Calculated properties

orthorhombic Zn2SnGeAs4 in Aem2
functional: PET-OMat-S (machine-learned potential)
polycrystalline shear modulus in the Voigt-Reuss-Hill approximation: 29.56 GPa
Hill Young's modulus EH: 74.74 GPa
maximum zone-centre vibrational frequency of the computational cell: 253.9 1/cm
energy relative to the I-4 ordering: 22.85 meV atom⁻¹
Voigt-Reuss-Hill Poisson ratio ν_VRH: 0.264
polycrystalline P-wave velocity: 4.231 km s⁻¹

hexagonal Cr3GaC2 in P6_3/mmc
functional: HSE06
computed E_gap: 0.00 eV

ZnBi2 in P-3m1, +5.4% shear strain between [1-100] and [0001]
functional: optB88-vdW
remark: doubtful
E_strain: -0.353 meV atom⁻¹

Heusler TiCo2Al
functional: PBEsol
DOS near EF (about ±0.2 eV): 0.534 states/eV per atom
average Fermi velocity: 2.753 10⁵ m/s
spin polarization near the Fermi level: 48.91 %
largest single-site spin moment (m_max): 0.569 μ_B
expt.: ordered moment = 0.35 μB (for Co)

In2Al2B3N7 in Imm2
functional: r2SCAN
computed minimum direct band gap: 1.983 eV

CsRb2RhO4 in I-4m2
functional: HSE06
theoretical density: 4.618 g/cm^3
mean nearest-neighbour (NN) spacing: 2.271 Å
cell parameter a: 6.601 Å
c: 7.771 Å
mean distance between the rhodium site and the 4 closest atoms: 1.837 Å

hexagonal Li2NbVSe4 in P-6m2
functional: PET-OMat-S (machine-learned potential)
remark: without LO-TO splitting
highest-frequency Γ mode without LO–TO splitting: 323 1/cm

TiS2, sheet
functional: r2SCAN
valence band maximum below the vacuum level: 6.10 eV

cubic Mn2IrIn in F-43m
functional: SevenNet-l3i5 (machine-learned potential)
bulk modulus B0: 133 GPa

Ba2BiTaO6 in C2/m, +3% biaxial strain in the (010) plane, other dimensions held
functional: PBEsol
effective mass of electrons: 0.49 m0

orthorhombic Au2Cu3NiBi2 in Amm2
functional: MACE-MPA-0 (machine-learned potential)
bulk modulus B0: 83 GPa

Fe4CoSn2 in R-3m
functional: PBEsol+SOC
net magnetic moment μ: 1.51 Bohr magnetons per atom

tetragonal La3Zn2N3P2 in I4/mmm
functional: HSE06
DOS near EF (about ±0.2 eV): 0.295 states/eV per atom

orthorhombic Ta5Ga6 in Cmmm
functional: r2SCAN
ΔHf: -0.13 eV per atom

trigonal Zr3S4Te2 in P3m1, pressurized to 1.5 GPa
functional: rev-vdW-DF2
V/N: 24.0 A^3/atom

SrBi2TiO6 in R3, at 12 GPa
functional: PBEsol
remark: doubtful
effective mass of electrons: 0.83 m0